{"compound": "tetragonal PdIn₆", "space_group": "P4/mmm, No. 123", "method": "r²SCAN", "unit-cell parameter a [Å]": 4.532, "c lattice constant [Å]": 8.369, "density [g/cm3]": 7.685, "average distance from each atom to its closest neighbor [Å]": 2.910}
{"compound": "monoclinic HgZn₄S₂Te₃", "space_group": "Cm, No. 8", "system": "-0.75% equibiaxial strain in (001)", "method": "HSE06", "unit-cell parameter a [Å]": 13.79, "unit-cell parameter b [Å]": 4.184, "c lattice constant [Å]": 10.27, "density [g/cm3]": 5.803, "average distance from each atom to its closest neighbor [Å]": 2.455, "shortest Te–neighbor distance in the first coordination shell [Å]": 2.624}
{"compound": "triclinic C₁₀H₁₀O₄S₂", "space_group": "P1̄, No. 2", "system": "under an applied pressure of 6 GPa", "method": "HSE06+D3", "unit-cell parameter a [Å]": 4.963, "unit-cell parameter b [Å]": 6.447, "c lattice constant [Å]": 6.908, "density [g/cm3]": 2.041, "average distance from each atom to its closest neighbor [Å]": 1.170, "shortest H–neighbor distance in the first coordination shell [Å]": 1.025, "observed": "C10H10O4S2 (P-1): a = 5.563, b = 6.931, c = 7.617 Å (single crystal, 296 K, single-crystal X-ray diffraction, on the paper's own axes)"}
{"compound": "tetragonal UPdSb₂", "space_group": "P4/nmm, No. 129", "system": "+3% equibiaxial strain in (001)", "method": "PBEsol", "unit-cell parameter a [Å]": 4.433, "c lattice constant [Å]": 9.140, "density [g/cm3]": 10.87, "average distance from each atom to its closest neighbor [Å]": 2.943, "shortest Sb–neighbor distance in the first coordination shell [Å]": 2.758, "maximum first-shell bond length around antimony [Å]": 3.248}
{"compound": "RhCu2Al4", "space_group": "Cmmm", "system": "+1% biaxial strain in the (001) plane", "method": "r²SCAN", "unit-cell parameter a [Å]": 6.139, "unit-cell parameter b [Å]": 8.174, "c lattice constant [Å]": 4.021, "density [g/cm3]": 5.561, "average distance from each atom to its closest neighbor [Å]": 2.540, "shortest Cu–neighbor distance in the first coordination shell [Å]": 2.531}
{"compound": "Ce2O3", "space_group": "P-3m1", "system": "-3% biaxial strain in the (11-20) plane", "method": "PBEsol", "unit-cell parameter a [Å]": 3.734, "c lattice constant [Å]": 5.755, "density [g/cm3]": 7.622, "average distance from each atom to its closest neighbor [Å]": 2.326, "shortest O–neighbor distance in the first coordination shell [Å]": 2.280, "maximum first-shell bond length around oxygen [Å]": 2.631, "observed": "unstrained Ce2O3 (P-3m1): density 6.9 g/cm³ (288 to 298 K); unstrained Ce2O3 (hexagonal, P-3m1): a = 3.889, c = 6.054 Å (precipitate in Ti alloy)"}
{"compound": "tetragonal RbMg₄Sb₃", "space_group": "P4/mmm, No. 123", "method": "HSE06", "unit-cell parameter a [Å]": 4.713, "c lattice constant [Å]": 11.31, "density [g/cm3]": 3.621, "average distance from each atom to its closest neighbor [Å]": 2.991, "shortest Sb–neighbor distance in the first coordination shell [Å]": 2.818, "maximum first-shell bond length around antimony [Å]": 2.982}
{"compound": "B2 ZnY", "method": "PBEsol", "unit-cell parameter a [Å]": 3.519, "density [g/cm3]": 5.881, "average distance from each atom to its closest neighbor [Å]": 3.047, "observed": "a = 3.578 Å (diffraction)"}
{"compound": "tetragonal PdGaSn", "space_group": "P4mm, No. 99", "system": "under an applied pressure of 4 GPa", "method": "r²SCAN", "unit-cell parameter a [Å]": 3.083, "c lattice constant [Å]": 11.32, "density [g/cm3]": 9.099, "average distance from each atom to its closest neighbor [Å]": 2.784, "avg. 1NN shell distance (Ga site) [Å]": 2.958}
{"compound": "Ti2CN", "space_group": "P-3m1", "system": "P-3m1 order with 33% unlike pairs", "method": "r²SCAN", "unit-cell parameter a [Å]": 2.992, "c lattice constant [Å]": 15.33, "density [g/cm3]": 5.102, "average distance from each atom to its closest neighbor [Å]": 2.122}
{"compound": "trigonal Sb₂AgTe₄", "space_group": "P3m1, No. 156", "method": "r2SCAN+rVV10", "unit-cell parameter a [Å]": 4.065, "c lattice constant [Å]": 15.43, "density [g/cm3]": 6.483, "average distance from each atom to its closest neighbor [Å]": 2.894}
{"compound": "cubic Cu₆PbWSe₈", "space_group": "F4̄3m, No. 216", "method": "r²SCAN", "unit-cell parameter a [Å]": 11.37, "density [g/cm3]": 6.339, "average distance from each atom to its closest neighbor [Å]": 2.427}
{"compound": "monoclinic TiZrN₂", "space_group": "C2/m, No. 12", "system": "-0.8% strain applied along the [010] axis", "method": "r²SCAN", "unit-cell parameter a [Å]": 13.71, "unit-cell parameter b [Å]": 3.100, "c lattice constant [Å]": 6.269, "density [g/cm3]": 6.419, "average distance from each atom to its closest neighbor [Å]": 2.166, "shortest Zr–neighbor distance in the first coordination shell [Å]": 2.222}
{"compound": "LiNbO3-type ZnGeO3", "space_group": "R3c", "method": "r²SCAN", "unit-cell parameter a [Å]": 5.026, "c lattice constant [Å]": 13.07, "density [g/cm3]": 6.483, "average distance from each atom to its closest neighbor [Å]": 1.897, "shortest O–neighbor distance in the first coordination shell [Å]": 1.876, "maximum first-shell bond length around oxygen [Å]": 1.978}
{"compound": "monoclinic arsenic(III) selenide (As₂Se₃)", "space_group": "C2/m, No. 12", "system": "under an applied pressure of 1.5 GPa", "method": "HSE06+D3", "unit-cell parameter a [Å]": 13.29, "unit-cell parameter b [Å]": 3.690, "c lattice constant [Å]": 9.301, "density [g/cm3]": 5.660, "average distance from each atom to its closest neighbor [Å]": 2.465, "shortest Se–neighbor distance in the first coordination shell [Å]": 2.408, "observed": "As2Se3 (C2/m): a = 13.37, b = 3.73, c = 9.31 Å (powder, diffraction, on the paper's own axes); As2Se3 (amorphous) at ambient pressure: density 4.63 g/cm³"}
{"compound": "rhombohedral TiSnPtSe₆", "space_group": "R3, No. 146", "system": "under an applied pressure of 1 GPa", "method": "r2SCAN+D3(BJ)", "unit-cell parameter a [Å]": 6.381, "c lattice constant [Å]": 17.61, "density [g/cm3]": 6.701, "average distance from each atom to its closest neighbor [Å]": 2.539, "avg. NN distance at the Ti site (6 neighbors) [Å]": 2.577}
{"compound": "PdPbI6", "space_group": "R-3m", "method": "r²SCAN", "unit-cell parameter a [Å]": 12.35, "c lattice constant [Å]": 7.756, "density [g/cm3]": 5.225, "average distance from each atom to its closest neighbor [Å]": 2.799, "shortest I–neighbor distance in the first coordination shell [Å]": 2.736, "maximum first-shell bond length around iodine [Å]": 2.736}
{"compound": "Pt4Cu3", "space_group": "R3", "method": "r²SCAN", "unit-cell parameter a [Å]": 7.138, "c lattice constant [Å]": 6.604, "density [g/cm3]": 16.60, "average distance from each atom to its closest neighbor [Å]": 2.667, "shortest Cu–neighbor distance in the first coordination shell [Å]": 2.651, "maximum first-shell bond length around copper [Å]": 2.718}
{"compound": "monoclinic C₅H₄O₃", "space_group": "P2₁/c, No. 14", "method": "HSE06+D3", "unit-cell parameter a [Å]": 5.088, "unit-cell parameter b [Å]": 5.845, "c lattice constant [Å]": 15.92, "density [g/cm3]": 1.573, "average distance from each atom to its closest neighbor [Å]": 1.138, "conventional-cell β [°]": 90.44, "observed": "a = 5.108, b = 5.854, c = 16.014 Å (120 K, X-ray diffraction, on the paper's own axes)"}
{"compound": "Nb2Mo3Se10", "space_group": "Cm", "system": "at 3 GPa", "method": "r2SCAN+D3(BJ)", "unit-cell parameter a [Å]": 12.48, "unit-cell parameter b [Å]": 3.334, "c lattice constant [Å]": 14.82, "density [g/cm3]": 7.064, "average distance from each atom to its closest neighbor [Å]": 2.529, "shortest Mo–neighbor distance in the first coordination shell [Å]": 2.505}
{"compound": "L12 Fe₃Ga", "system": "moments aligned in the same direction", "method": "PBEsol", "unit-cell parameter a [Å]": 3.598, "density [g/cm3]": 8.457, "average distance from each atom to its closest neighbor [Å]": 2.544, "observed": "Fe3Ga (Pm-3m): a = 3.679 Å (diffraction)"}
{"compound": "EuAu", "space_group": "Cmcm", "system": "-1.6% biaxial strain in the (001) plane", "method": "PBEsol", "unit-cell parameter a [Å]": 3.956, "unit-cell parameter b [Å]": 10.92, "c lattice constant [Å]": 4.683, "density [g/cm3]": 11.46, "average distance from each atom to its closest neighbor [Å]": 2.997, "shortest Au–neighbor distance in the first coordination shell [Å]": 2.941}
{"compound": "tetragonal Sc₂PdCu", "space_group": "P4/mmm, No. 123", "method": "r²SCAN", "unit-cell parameter a [Å]": 3.269, "c lattice constant [Å]": 6.552, "density [g/cm3]": 6.162, "average distance from each atom to its closest neighbor [Å]": 2.827}
{"compound": "trigonal MoSn₃S₄Se₄", "space_group": "P3m1, No. 156", "method": "rev-vdW-DF2", "unit-cell parameter a [Å]": 3.671, "c lattice constant [Å]": 24.06, "density [g/cm3]": 5.300, "average distance from each atom to its closest neighbor [Å]": 2.613}